Calculated properties

When KNiO2 (potassium nickel oxide) (space group No. 12) is calculated with r2SCAN+U (remark: the magnetic order is undecided), the net spin moment is 0.25 μ_B/atom.
We ran r2SCAN meta-GGA on Ni3Cu2Al4Ge2 (nickel copper aluminum germanide) (space group No. 164) and found that its net spin moment is 0.00 μ_B/atom.
When a (0001)-oriented surface of Sc15VFeRu8Pt7 (space group No. 160) is calculated with r2SCAN meta-GGA, the surface energy σ is 1.99 J m-2.
We ran r2SCAN meta-GGA on Y4PtS2 (yttrium platinum sulfide) (space group No. 63) (remark: the magnetic order is undecided) and found that its highest magnetic moment on any atom is 0.04 μ_B, its spontaneous magnetization is 0.03 T and its modulus of the electron spin polarization P(EF) is 6 %.
We ran r2SCAN meta-GGA on Ba5Sc2Nb14O23F2 (space group I4/mmm) and found that its atomic volume is 13.7 Å^3/atom.
We ran HSE06 hybrid DFT on Zn5Al18O32 (zinc aluminum oxide) (space group No. 160) and found that its enthalpy of formation is -2.89 eV per atom.
We ran r2SCAN meta-GGA on LiIn (space group Pm-3m) and found that its enthalpy of formation is -0.34 eV per atom.
When Ti10Hg7N6 (titanium mercury nitride) (space group No. 160) is calculated with r2SCAN meta-GGA, the enthalpy of formation is -1.11 eV per atom.
We ran r2SCAN meta-GGA on the (10-11) surface of Zr7Sn16TcO48 (space group P-31m) and found that its surface energy σ is 1.23 J m-2.
When the Mg-Rh-Pd-Pb compound Mg5RhPd5Pb (space group No. 65) is calculated with r2SCAN meta-GGA, the density is 8.22 g/cm3, the E_coh per atom is 3.69 eV per atom and the DOS(EF) is 0.402 per eV per atom.
When kotoite-type Ni3(BO3)2 is calculated with HSE06 hybrid DFT, the atomic volume is 9.1 Å^3/atom. In the lab, Ni3(BO3)2 (Pnnm) shows a volume of 9.07 Å³/atom (diffraction).
We ran r2SCAN+rVV10 on the Th-Bi compound ThBi2 (space group No. 62) and found that its density is 11.27 g/cm3, its signed distance to the hull of all other phases (positive above) is 8 meV per atom, its E_coh per atom is 4.46 eV per atom and its DOS(EF) is 0.10 per eV per atom.
We ran r2SCAN+U on SrCa3Mn8O16 (strontium calcium manganese oxide) (space group No. 6) and found that its bulk modulus B is 135 GPa.
When the V-Tc compound V3Tc2 (space group No. 139) is calculated with r2SCAN meta-GGA, the mean energy for a set of vacant lattice sites is 3.41 eV.
We ran optB88-vdW on Co2Se3 (space group Pbcn) and found that its enthalpy of formation is -0.29 eV per atom.
We ran r2SCAN meta-GGA on Sc3V6C8 (space group P31m) and found that its rigidity modulus is 166 GPa and its modulus of elasticity in tension is 398 GPa.